First-principles data

r2SCAN+U gives FeAl3O6 (space group R-3c) a maximum local magnetic moment of 3.95 μB, a μ_0M_s of 0.00 T and a min(E_non-FM) − E_FM of -7.6 meV per magnetic atom.
r2SCAN+U+rVV10 gives Ni3CoO4 (space group Pm-3m) a maximum local magnetic moment of 2.57 μB, a μ_0M_s of 0.00 T and a min(E_non-FM) − E_FM of -101 meV per magnetic atom.
GGA-PBE predicts that monoclinic GdCd4O(BO3)3 (space group Cm, No. 8) has a maximum local magnetic moment of 6.78 μB, a μ_0M_s of 0.00 T and a min(E_non-FM) − E_FM of -3 meV per magnetic atom.
r2SCAN+U gives monoclinic LiCoP2O7 (space group C2, No. 5) a maximum local magnetic moment of 3.07 μB, a μ_0M_s of 0.00 T and a min(E_non-FM) − E_FM of -27 meV per magnetic atom.
r²SCAN predicts that monoclinic Ra2PdTeO6 (space group C2/m, No. 12) has a maximum local magnetic moment of 1.20 μB, a μ_0M_s of 0.00 T and a min(E_non-FM) − E_FM of -21 meV per magnetic atom.
r2SCAN+rVV10 predicts that orthorhombic LuFeO3 (space group Pnma, No. 62) has a maximum local magnetic moment of 3.70 μB, a μ_0M_s of 0.00 T and a min(E_non-FM) − E_FM of -228 meV per magnetic atom. Experiment gives LuFeO3 (Pnma) a saturation magnetisation of 0.01189 T (weak ferromagnetism of canted antiferromagnet). Experiment gives LuFeO3 (P63cm) an ordered moment of 2.84 μB (for Fe, at 6 K, by neutron diffraction, on a bulk sol-gel sample).
r2SCAN+U predicts that cubic barium nickelate (space group Pm-3m, No. 221) has a maximum local magnetic moment of 1.26 μB, a μ_0M_s of 0.00 T, a Fermi-level spin polarization magnitude of 100 % and a min(E_non-FM) − E_FM of 211 meV per magnetic atom.
r2SCAN+rVV10 predicts that CoMn2S2Br2 (space group P-4m2) has a maximum local magnetic moment of 4.14 μB, a μ_0M_s of 0.00 T and a min(E_non-FM) − E_FM of -170.8 meV per magnetic atom.
r2SCAN+rVV10 predicts that monoclinic palladium trichloride (space group P21/c, No. 14) has a maximum local magnetic moment of 0.66 μB, a μ_0M_s of 0.00 T and a min(E_non-FM) − E_FM of -11.8 meV per magnetic atom.
r2SCAN+U predicts that orthorhombic manganese difluoride (space group Aea2, No. 41) has a maximum local magnetic moment of 4.27 μB, a μ_0M_s of 0.00 T and a min(E_non-FM) − E_FM of -12 meV per magnetic atom. Measurements on MnF2 (rutile, P42/mnm) find an ordered moment of 5 μB (for Mn).
r²SCAN predicts that NaCl-type neptunium monotelluride has a maximum local magnetic moment of 3.99 μB, a μ_0M_s of 0.00 T and a Fermi-level spin polarization magnitude of 0.0 %.
r²SCAN predicts that orthorhombic Y2Co5B4 (space group Fmmm, No. 69) has a maximum local magnetic moment of 0.55 μB, a μ_0M_s of 0.05 T, a Fermi-level spin polarization magnitude of 38 % and a min(E_non-FM) − E_FM of 20 meV per magnetic atom.
r²SCAN predicts that tetragonal Fe2NiPd (space group I-4m2, No. 119) has a maximum local magnetic moment of 3.18 μB, a μ_0M_s of 1.69 T, a Fermi-level spin polarization magnitude of 70 % and a min(E_non-FM) − E_FM of 109 meV per magnetic atom.
r2SCAN+rVV10 predicts that hexagonal GdZn3P3 (space group P63/mmc, No. 194) (remark: the magnetic order is undecided) has a maximum local magnetic moment of 6.98 μB, a μ_0M_s of 0.00 T and a min(E_non-FM) − E_FM of -1 meV per magnetic atom.
r²SCAN predicts that rhombohedral LiFePdF6 (space group R3, No. 146) (remark: the magnetic order is undecided) has a maximum local magnetic moment of 3.94 μB and a μ_0M_s of 0.32 T.
r²SCAN gives rhombohedral Lu2Fe14Co3 (space group R-3m, No. 166) a maximum local magnetic moment of 2.95 μB, a μ_0M_s of 1.91 T, a Fermi-level spin polarization magnitude of 46 % and a min(E_non-FM) − E_FM of 134 meV per magnetic atom.